compound & space group & system & functional & remark & result & measured \\
\hline
CrNi5Zn4 & P4/mmm & (110) surface, 7.3 Å film & HSEsol & doubtful: it includes the strain energy of another functional's geometry & surface energy 1.99 J/m2 & - \\
Sr3SSe2 & Immm & (010) surface, 6.1 Å film & GW (G0W0 from r2SCAN) & - & computed band gap Eg 4.73 eV & - \\
NbCaSr2O6 & P21/c & neutral v_Nb center, pure-element reservoirs, 40-atom supercell & r2SCAN+rVV10 & - & defect formation enthalpy ΔHf 11.77 eV & - \\
RhMo5Nb6 (001) & Immm & 6.8 Å thin film & HSE12 & - & E_vac − EF 4.78 eV & - \\
BiCd2Ag3O6 (010) & C2/m & 15.2 Å thin film & HSE & - & computed band gap Eg 0.94 eV & - \\
Pt3W (100) & Pmmn & 9.1 Å thin film & MS-PBEl & - & electronic DOS in a window of about ±0.2 eV centered on the Fermi energy 0.761 states/eV per atom & - \\
Cu4Pd4Mn & I4/mmm & - & GGA-PBEsol & without LO-TO splitting & highest phonon wavenumber at q = 0 (without LO–TO splitting) 256 cm-1 & - \\
geikielite (TiMgO3) & R-3 & Ag_Ti center, substitution level 1/8 & vdW-DF-cx & - & total magnetic moment per cell 1 μ_B; maximum local spin moment 0.317 μ_B & - \\
MoTa3 & Immm & - & HSE & - & electronic DOS in a window of about ±0.4 eV centered on the Fermi energy 0.775 states/eV per atom & - \\
SnSi3CGe3 & Pmm2 & - & LAK & - & electronic DOS in a window of about ±0.4 eV centered on the Fermi energy 0.104 states/eV per atom & - \\
AlZn3 & I4/mmm & In_Al center, substitution level 1/8 & GGA-PBEsol & - & electronic DOS in a window of about ±0.4 eV centered on the Fermi energy 0.318 states/eV per atom & - \\
Ruddlesden-Popper Ba2ZrO4 & I4/mmm & In substituting for Zr, 1 in 5 & r²SCAN & - & ΔE_sub 7.75 eV & - \\
L12 Pd3V & - & - & PET-OMat-S (machine-learned potential) & - & bulk elastic modulus 173 GPa & Pd3V (I4/mmm): bulk modulus = 180.3 GPa (ultrasonic sound velocities at 10 MHz) \\
SnCsTe2S & P-1 & - & GGA-PBEsol & doubtful & average high-frequency dielectric constant 10.66; directionally averaged long-wavelength refractive index 3.265 & - \\
In7As6Sb & P1 & - & HSE & - & computed width of the largest electronic gap close to EF 0.264 eV; computed HOMO-LUMO energy gap ΔEHL 0.264 eV & - \\
Ga4AuAg3Zr2Mg4 & Pm & - & GGA-PBEsol & - & electronic DOS in a window of about ±0.4 eV centered on the Fermi energy 0.425 states/eV per atom; ΔH_mix relative to Mg2ZrAu2Ga2 (R-3m) and Mg2ZrAg2Ga2 (R-3m) 0.890 meV atom⁻¹ & - \\
Sc3FeC4 & Immm & (010) surface, 10.8 Å film & r²SCAN & - & average nearest-neighbor distance 1.829 angstrom; separation of the film's two opposite outermost atomic planes 9.790 angstrom; shortest interatomic contact 1.332 angstrom & - \\
GaPt2Si (001) & P21/m & 12.5 Å thin film & WC & doubtful: it includes the strain energy of another functional's geometry & surface energy 1.57 J/m2 & - \\
Co2Ni2Cu & - & (10-10) film, about 8 Å thick (on the ordered crystal's own axes), with Pt for the outermost Ni & r²SCAN & - & E_vac − EF 4.61 eV & - \\
Si-III & - & Ge_Si center, substitution level 1/64 & r²SCAN & - & computed HOMO-LUMO energy gap ΔEHL 0.000 eV & - \\
fluorite-type Al2Pt & - & - & WC & - & electronic DOS in a window of about ±0.4 eV centered on the Fermi energy 0.390 states/eV per atom & - \\
TaMg2N3 (110) & C2/c & 5.0 Å thin film & r²SCAN & - & surface energy 1.55 J/m2 & - \\
CuAgMg4 (100) & I422 & 6.5 Å thin film & r2SCAN+rVV10 & - & surface energy 1.17 J/m2 & - \\
AlNb2C MAX phase & P63/mmc & Hg_Al center, substitution level 1/8 & GGA-PBEsol & - & electronic DOS in a window of about ±0.4 eV centered on the Fermi energy 0.388 states/eV per atom & - \\
Bi8Mg4Eu3Sr & Amm2 & - & HSE & - & volume per atom 31.4 Å^3/atom & - \\
Al6N4PSb & Cm & - & r²SCAN & - & unit-cell edge length a 17.91 angstrom; b-axis length 3.331 angstrom; c 6.002 angstrom & - \\
AuCoS2 & R-3m & (10-10) surface, 4.8 Å film & r²SCAN & doubtful & E_vac − EF 5.57 eV & - \\
NiCo2W (100) & I4/mmm & 5.4 Å thin film & GGA-PBEsol & - & surface energy 3.50 J/m2 & - \\
Nb25La2C27 & Immm & short dopant–dopant distance & r²SCAN & - & electronic DOS in a window of about ±0.4 eV centered on the Fermi energy 0.342 states/eV per atom & - \\
MoSc5N6 (010) & C2/m & 4.7 Å thin film & r²SCAN & doubtful & E_vac − EF 2.34 eV & - \\
Cr2TiO6 & P-31m & - & DFT-LDA & - & electronic DOS in a window of about ±0.4 eV centered on the Fermi energy 0.461 states/eV per atom; DOS spin polarization near EF 95.58 %; maximum local spin moment 1.599 μ_B & - \\
ZrHf & P-6m2 & neutral Zr_Hf center, biaxial ε∥ = +3% on (0001), 36 atoms/cell & TPSS & - & electronic DOS in a window of about ±0.4 eV centered on the Fermi energy 1.006 states/eV per atom & - \\